Calculated properties

HSE06 run on WMoS4 (P-6m2), (0001) biaxial strain, ε = +1% finished: computed energy gap = 1.29 eV; vs lab value: unstrained WMoS4 (alloy, P63/mmc): band gap = 1.4 eV (photoluminescence at ambient conditions)
GGA-PBEsol run on La2FeCoO6 (P-1), ε_[100] = +1.5%, uniaxial finished: largest on-site spin moment = 3.547 Bohr magnetons, E_strain = 1.698 meV/atom, uniaxial stress (+ tensile, − compressive) = 3.409 GPa
LDA run on TaWTe4 (P-6m2) finished: near-Fermi-level density of states (DOS, window half-width ≈ 0.2 eV) = 0.530 states/eV per atom
GGA-PBEsol run on MgZnO2 (C2/m), -1% uniaxial strain along [001] finished: lattice parameter a = 9.980 Å, b-axis lattice constant = 3.013 Å, c-axis lattice parameter = 5.135 Å, mass density = 5.316 g/cc, ⟨d_NN⟩ = 2.101 Å, distance from zinc to the closest atom in its first coordination shell = 2.110 Å
MACE-MPA-0 (machine-learned potential) run on Y2ScBN4 (Cm) (remark: without LO-TO splitting) finished: highest-frequency Γ mode without LO–TO splitting = 1570 cm-1
WC run on trimolybdenum silicide (Mo3Si) (Pm-3n), at the lattice parameters of Cr3Si finished: near-Fermi-level density of states (DOS, window half-width ≈ 0.2 eV) = 0.391 states/eV per atom
PBEsol+D3(BJ) run on InGa2P3 (P6_3mc) finished: computed direct gap E_g,dir = 0.763 eV
GW (G0W0 from PBE) run on CuAu-ordered AlGaAs2 (P-4m2) finished: computed energy gap = 1.40 eV
LAK run on Sr2TiPbO6 (Fm-3m) finished: computed energy gap = 2.41 eV
GGA-PBE run on Zn2SO (Cm), under +1.5% shear between [001] and [100] finished: effective mass of electrons = 0.17 m_e
GGA-PBEsol run on Pr2ZnO4 (I4/mmm) finished: net magnetic moment μ = 0.57 Bohr magnetons per atom
MEAM (force field) run on fcc palladium, P = 10 GPa finished: volume per atom = 14.1 Å³/atom; vs lab value: Pd (Fm-3m) at ambient pressure: volume = 14.75 Å³/atom (diffraction)
GGA-PBE run on Ge3SSe2 (P-3m1) finished: volume per atom = 21.7 Å³/atom
GGA-PBEsol run on Ga5AlAs5P (P3m1) finished: m_h* (harmonic average over directions) = 0.133 m_e, Hill shear modulus = 43.27 GPa, VRH Young's modulus = 108.2 GPa, c11 = 135.7 GPa, c12 = 47.04 GPa
GGA-PBE run on cubic lithium bismuthide (Fm-3m), (001) biaxial strain, ε = +2.4% finished: computed energy gap = 0.25 eV; vs lab value: unstrained Li3Bi (Fm-3m): band gap = 0.7 eV (thermal gap)
HSE06@PBE run on Hf2ZrO6 (P-3m1) finished: computed energy gap = 5.53 eV
PBE+D3(BJ) run on tin(IV) sulfide (SnS2) (I-42d) finished: volume per atom = 26.5 Å³/atom
HSE06 run on NaCl-type tin monotelluride, at the lattice parameters of PbTe finished: computed direct gap E_g,dir = 0.335 eV; vs lab value: unstrained SnTe (NaCl type, Fm-3m): band gap = 0.3 eV
PET-OMat-S (machine-learned potential) run on LiFePO4 (Pnma), -1% biaxial strain in the (001) plane (remark: not the ground state) finished: volume per atom = 10.6 Å³/atom; vs lab value: unstrained LiFePO4 (Pnma): volume = 10.41 Å³/atom (293 K, diffraction)
GGA-PBE run on GeNiSi (F-43m), (001) biaxial strain, ε = +1% finished: near-Fermi-level density of states (DOS, window half-width ≈ 0.2 eV) = 0.352 states/eV per atom, average electron speed at the Fermi level = 7.465 10⁵ m/s, E_strain = 1.301 meV/atom, half-trace of the in-plane stress tensor (compression negative) = 1.452 GPa
PBE+D3(BJ) run on SnSSe (P-3m1), at the lattice parameters of ZrSSe finished: computed direct gap E_g,dir = 0.901 eV
r²SCAN run on LaMnZn2 (P4/mmm) finished: near-Fermi-level density of states (DOS, window half-width ≈ 0.2 eV) = 0.670 states/eV per atom, average electron speed at the Fermi level = 4.308 10⁵ m/s, near-E_F spin polarization = -3.42 %, largest on-site spin moment = 3.792 Bohr magnetons
LAK run on AlBNP (P3m1) finished: formation energy = -0.86 eV atom⁻¹
HSE06@PBE run on HfZr2GeO8 (P-4m2), P = 16 GPa finished: computed energy gap = 2.78 eV
CHGNet 0.3.0 (machine-learned potential) run on TiNbVN3 (P3m1), (11-20) biaxial strain, ε = +0.8% finished: volume per atom = 10.0 Å³/atom
GGA-PBE run on NbTaV2O8 (Pm), +1.5% biaxial strain in the (001) plane, other dimensions held finished: ⟨d_NN⟩ = 1.937 Å, distance from tantalum to the closest atom in its first coordination shell = 1.894 Å, longest center-to-vertex distance in the Ta coordination polyhedron = 2.188 Å
PBEsol+D3(BJ) run on SnHgBi4Te8, free-standing 2D crystal (remark: doubtful) finished: EA = 5.10 eV
GGA-PBE run on Sn3SiGe4 (P3m1), +1% biaxial strain in the (0001) plane finished: relative change in the (0001) interplanar spacing = -0.382 %
LDA run on CdHgBr4, free-standing 2D crystal finished: IP = 7.11 eV
rev-vdW-DF2 run on rhombohedral CrCl3 (R-3) finished: largest on-site spin moment = 2.842 Bohr magnetons; vs lab value: ordered moment = 2.86 μB (for Cr, at 5.5 K, by neutron diffraction, on a single crystal)
PET-OMat-S (machine-learned potential) run on rubidium germanium bromide (RbGeBr3) (Pm-3m), at the lattice parameters of RbSnBr3 finished: longitudinal sound velocity v_l (polycrystalline) = 2.499 km s⁻¹, transverse sound velocity v_t of the polycrystalline aggregate = 1.534 km s⁻¹, θ_D from elastic constants = 146.7 K
r²SCAN run on Ba2CaSn3O9 (P-3m1) (remark: doubtful) finished: m_h* (harmonic average over directions) = 1.047 m_e